{"compound": "chromium(III) telluride(101̄1) surface", "space_group": "P3̄1c, no. 163", "system": "top layer half a layer of Cr, then Te", "method": "r²SCAN", "surface energy per unit area [J m-2]": 0.65}
{"compound": "Ca6 Mn1 N5(101̄2) surface", "space_group": "P6₃/mcm, no. 193", "system": "top layer Ca, then N", "method": "r²SCAN", "surface energy per unit area [J m-2]": 0.87}
{"compound": "Cu2ZnSnS4", "space_group": "I-4", "method": "r²SCAN", "hull distance [meV per atom]": 2, "E_coh [eV per atom]": 3.62, "ρ_calc [g/cm³]": 4.60, "formation energy with SOC [eV per atom]": -0.572, "observed": "density = 4.56 g/cm³ (kesterite), formation enthalpy = -468 kJ/mol, or -0.606 eV per atom (at 298 K, by reaction calorimetry from simple sulphides)"}
{"compound": "Sr(OH)2", "space_group": "Pnma", "system": "Tm on Sr's site", "method": "HSE06", "remark": "further charges may be stable; 4f levels left out", "(1+/1−) level relative to the valence band maximum [eV]": 5.81, "(1+/1−) level's depth below the conduction band minimum [eV]": 0.11}
{"compound": "BaRuCrAs2", "space_group": "I4/mmm", "system": "random alloy", "method": "r²SCAN", "mean abs. μ_spin in Cr spheres [μ_B]": 3.12, "mean abs. μ_spin in Ru spheres [μ_B]": 0.16}
{"compound": "Ir2 La6 Se1 Te3(100) surface", "space_group": "C2/m, no. 12", "system": "top layer La, then TeSe and, on the other side, top layer Te, then LaIr", "method": "r²SCAN+rVV10", "average surface energy [J m-2]": 0.71, "mean surface stress (f_xx + f_yy)/2 (tension positive) [N/m]": 1.1}
{"compound": "monoclinic VTe2", "space_group": "C2/m", "system": "(20-1) surface, ending in 2 Te over Te", "method": "r²SCAN+rVV10", "out-of-plane displacement of outer tellurium atoms (positive away from the slab centre) [Å]": 0.03}
{"compound": "D022 HfGa₃(101) surface", "system": "top layer half a layer of Ga, then Ga and Hf", "method": "r²SCAN", "average surface stress (f_xx + f_yy)/2 (positive in tension) [N/m]": 1.8}
{"compound": "monoclinic hafnium oxide", "space_group": "P2₁/c, no. 14", "system": "Sc_Hf-Liᵢ complex", "method": "HSE06", "total spin moment for q = +1 [μ_B]": 1, "total spin moment for q = 0 [μ_B]": 0}
{"compound": "Cd1 Cu2 S2 Si1 Te2", "space_group": "Fmm2, no. 42", "system": "Hᵢ, in the growth that favours it most", "method": "r²SCAN with HSE06 band edges", "E_form (E_F at midgap) [eV]": 1.71}
{"compound": "alpha-La₂WO₆", "system": "Laᵢ", "method": "DD-RSH-CAM", "remark": "further charges may be stable", "(3+/2+) level relative to the valence band maximum [eV]": 4.04, "(3+/2+) level's depth below the conduction band minimum [eV]": 1.57, "(2+/1+) level relative to the valence band maximum [eV]": 5.20, "(2+/1+) level's depth below the conduction band minimum [eV]": 0.41}
{"compound": "CoAl6", "space_group": "Cmcm", "system": "(001) surface, ending in 2 Al over Al and, on the other side, ending in Al over CoAl2", "method": "r²SCAN", "average surface energy [J m-2]": 1.13, "mean surface stress (f_xx + f_yy)/2 (tension positive) [N/m]": 3.1}
{"compound": "Ag2 Ge1 Hg1 S2 Te2", "space_group": "C2, no. 5", "system": "F_S", "method": "r²SCAN+rVV10 with HSE06 band edges", "(1+/0) level relative to the valence band maximum [eV]": 0.85, "(1+/0) level's depth below the conduction band minimum [eV]": 0.01}
{"compound": "Na3SiSe4", "space_group": "P21/c", "system": "N on Se's site, site 4e at 0.48 0.15 0.22", "method": "r²SCAN+rVV10 with HSE06 band edges", "(1+/0) level relative to the valence band maximum [eV]": 0.20, "(1+/0) level's depth below the conduction band minimum [eV]": 2.54, "(0/1−) level relative to the valence band maximum [eV]": 1.33, "(0/1−) level's depth below the conduction band minimum [eV]": 1.40}
{"compound": "Er1 Na1 Se2(0001) surface", "space_group": "R3̄m, no. 166", "system": "top layer half a layer of Na, then Se, from the bulk band edges", "method": "HSE06", "remark": "4f levels left out", "ionization potential [eV]": 3.52}
{"compound": "copper sulfate(110) surface", "space_group": "Pnma, no. 62", "system": "top layer O, then 2 O, from the bulk band edges", "method": "HSE06", "ionization potential [eV]": 9.36}